{"compound": "ordered Hf0.5Zr0.5O2", "space_group": "Pc", "system": "biaxially strained by +2% in the (100) plane", "method": "HSE06@PBE", "calculated band gap E_g [eV]": 5.67}
{"compound": "LaNiLi", "space_group": "P-62m", "system": "uniaxially strained by -1.2% along [0001]", "method": "GGA-PBE", "calculated band gap E_g [eV]": 0.00}
{"compound": "TiTaRu2", "space_group": "P4/mmm", "system": "(110) in-plane biaxial strain of +2%, no out-of-plane cell relaxation", "method": "optB88-vdW", "calculated band gap E_g [eV]": 0.00}
{"compound": "BC2N", "space_group": "Pmm2", "system": "biaxially strained by -2.25% in the (100) plane", "method": "GW (G₀W₀@PBE)", "calculated band gap E_g [eV]": 3.11, "experimental value": "unstrained BC2N (phase not stated): band gap = 2.0 eV"}
{"compound": "NbVO4", "space_group": "I41md", "system": "-4.5% uniaxial strain along [001]", "method": "r2SCAN meta-GGA", "calculated band gap E_g [eV]": 0.00}
{"compound": "ordered Ba0.5Sr0.5MnO3", "space_group": "P-6m2", "system": "uniaxially strained by -2.4% along [1-100]", "method": "r2SCAN meta-GGA", "remark": "not the ground state", "calculated band gap E_g [eV]": 1.18}
{"compound": "ordered PdTe0.5Se1.5", "space_group": "P2_1", "system": "uniaxially strained by +1% along [001]", "method": "r2SCAN meta-GGA", "calculated band gap E_g [eV]": 0.00}
{"compound": "ordered GeS0.25Se0.75", "space_group": "Pm", "system": "P = 3 GPa", "method": "GLLB-SC", "calculated band gap E_g [eV]": 0.93, "experimental value": "GeS0.25Se0.75 (alloy, Pnma): band gap = 1.27 eV (nanostructure, diffuse reflectance)"}
{"compound": "SnSi5C6", "space_group": "Cm", "system": "biaxially strained by +1.2% in the (001) plane", "method": "r2SCAN meta-GGA", "calculated band gap E_g [eV]": 1.35}
{"compound": "cubic strontium zirconium oxide", "method": "HSE06@PBE", "calculated band gap E_g [eV]": 5.17}
{"compound": "TiNbS3Te", "space_group": "P3m1", "method": "DFT-LDA", "calculated band gap E_g [eV]": 0.00}
{"compound": "2H-carborundum", "space_group": "P6_3mc", "system": "biaxially strained by +3% in the (0001) plane", "method": "HSE06 hybrid DFT", "calculated band gap E_g [eV]": 3.33, "experimental value": "unstrained SiC (2H, P63mc): band gap = 3.3 eV (298 K, indirect, approximate)"}